Calculations on Ag₂MgCa [Fm3̄m] with r²SCAN yield a ρ of 5.37 g/cc, an energy relative to competing phases of 34 meV per atom, a cohesive energy of 2.61 eV per atom and a DOS at EF of 0.46 per eV per atom.
With phonons alone in r²SCAN, at 300 K, we obtain for RbRhP [P4/nmm] an electronic mean free path ℓ at T = 300 K calculated with r²SCAN of 15.0 nm.
Calculations on NbO2F [Pma2] with r²SCAN, of the electrons alone yield a RI of 2.065 and an optical anisotropy Δn of 0.428.
With GGA-PBEsol, we obtain for LiScC₂N₄ [P2/m] (remark: without LO-TO splitting) a highest Γ-point phonon frequency of 2061 cm⁻¹.
Experimentally, YPO4 (I41/amd) has a volume of 11.87 Å³/atom (diffraction). Calculations on xenotime YPO₄ [I4₁/amd] with r²SCAN, at 300 K with vibrations yield a phonon-corrected volume V at 300 K from the r2SCAN meta-GGA of 12.06 Å^3/atom.
As measured, SnS (Pnma) has a density of 5.08 g/cm³ (288 to 298 K) and a cohesive energy of 682 kJ/mol (heats of formation). With r²SCAN+rVV10, we obtain for SnS [R3m] a ρ of 5.10 g/cc and a cohesive energy of 3.70 eV per atom.
With r²SCAN+rVV10, we obtain for RbCs₇Te₂S₁₀ [P1] a mean atomic volume of 34.0 Å^3/atom.
Calculations on ScTaO2F4 [Amm2] with HSE06 yield a theoretical energy gap of 3.75 eV.
Calculations on MoBaO₄ [I4₁/amd] with r²SCAN yield an ε_inf of 2.99, a lowest optical phonon frequency at Γ of 56 cm⁻¹ and a max. Gamma-point phonon frequency (incl. LO/TO splitting) of 927 cm⁻¹.
With r²SCAN, we obtain for SrS₂C₂N₂ [P4̄m2] a ρ of 2.35 g/cc, an energy relative to competing phases of 217 meV per atom and a cohesive energy of 5.14 eV per atom.
With HSE06, we obtain for PdSeIBr [P-1] a theoretical energy gap of 1.31 eV.
Calculations on O3-RhNaO₂ with the Bethe-Salpeter equation (on r²SCAN's bands) yield a total oscillator strength of the first bright excitonic transition of 0.12 per nm³, a singlet–triplet exchange splitting of the lowest exciton of 409.0 meV, a f_osc (first bright exciton, optimal polarization) of 0.4 per nm³, a BSE binding energy of the lowest singlet exciton of 0.931 eV and an E(first bright exciton) − E(S1) of 552 meV.
Calculations on IrMgSb [F4̄3m] with r²SCAN yield a B0 of 122 GPa.
With r²SCAN, of the electrons alone, at long wavelengths, we obtain for CsLuSn2O6 [P63/mcm] a RI of 1.711 and an optical anisotropy Δn of 0.244.
With GGA-PBEsol, we obtain for PdMgAs [F4̄3m] a phonon-limited electrical resistivity at 300 K in the lowest-resistivity direction of 20.17 uOhm cm, a maximum-to-minimum directional resistivity ratio of 1.00, a phonon-limited electrical resistivity at 77 K from the Ziman formula of 3.82 uOhm cm, a relative temperature coefficient of the electron-phonon resistivity, d(ln ρ)/dT, at 300 K of 0.35 % per K, an electron momentum relaxation time at 300 K (Drude model) of 7.0 fs and a DFT-PBEsol intraband plasma frequency of 5.88 eV.
With r²SCAN, we obtain for LiAgTe [Pnma] a mean atomic volume of 22.7 Å^3/atom.
With r²SCAN, we obtain for AlCuLi [P6̄2m] a total magnetic moment per atom of 0.00 Bohr magnetons per atom.
With r²SCAN+rVV10, we obtain for ThTe5 [P4/mcc] a total magnetic moment per atom of 0.00 Bohr magnetons per atom.
With LDA, we obtain for RbBiTi2O6 [Pm] a theoretical direct band gap of 2.65 eV.
Calculations on BiInLi₂ [Fm3̄m] with r²SCAN+rVV10 yield a mean atomic volume of 21.7 Å^3/atom.
With r²SCAN+D4, averaged at 300 K, we obtain for BiI₂Br [Pnma] an avg. mh* of 1.78 m_e.
Calculations on Mn₂MoB [Cmcm] with r²SCAN yield a ρ of 8.07 g/cc, an energy relative to competing phases of 98 meV per atom, a cohesive energy of 4.78 eV per atom and a DOS at EF of 0.74 per eV per atom.
With r²SCAN, we obtain for ScGaH [Cmcm] a mean atomic volume of 13.3 Å^3/atom.
In the lab, IrZrSb (F-43m) shows a smallest direct gap of 1.9 eV (powder, diffuse reflectance). Calculations on IrZrSb [F4̄3m] (start: r²SCAN) with G0W0@r²SCAN yield a min. Eg^dir (G0W0, r2SCAN start) of 2.23 eV and an Eg,dir − Eg (G0W0 on r2SCAN) of 0.31 eV.
Calculations on Zr(OH)₂F₂·5H₂O [P2/c] with derived from perturbation theory for the dielectric response (r²SCAN) yield a refractive index for light polarised along the slowest principal axis of 1.58 and a largest principal Born effective charge of Zr of 5.42 e.
Calculations on Hf2Zr2CN3 [R-3m] with r²SCAN, for the best-conducting or the mean polarisation (remark: above a zero of ε1 at 2.75 eV that is too damped to count) yield a lowest plasmon resonance energy (max-conductivity or avg. polarization) of 16.51 eV.
With r²SCAN, we obtain for Be₂Ir₃OsRu₂ [P4/mmm] a theoretical energy gap of 0.00 eV.
When AlN (F-43m) is measured, the smallest direct gap is 5.93 eV (film, spectroscopic ellipsometry). When AlN (wurtzite, P63mc) is measured, the density is 3.25 g/cm³ (300 K). Calculations on cubic AlN [F4̄3m] with HSE06 yield a theoretical direct band gap of 5.57 eV, a ρ of 3.27 g/cc and an energy relative to competing phases of 26 meV per atom.
With HSE06, we obtain for In₂AsSeBr [Pmn2₁] a total magnetic moment per atom of 0.00 Bohr magnetons per atom.
Calculations on Sc₃CS₂ [R3̄m] with r²SCAN yield a total magnetic moment per atom of 0.00 Bohr magnetons per atom.
With GGA-PBEsol, we obtain for SnRhSr [Pnma] a total magnetic moment per atom of 0.00 Bohr magnetons per atom.
With r²SCAN+rVV10, we obtain for Ag₄TlTe₄ [C2/m] a width of the energy window where the principal components of Re ε differ in sign of 1.82 eV, a chroma C* of 12, a CIE L* of 70, an a* of 6, a yellowness (b*) of 10 and a smallest principal value of ħω_p of 0.49 eV.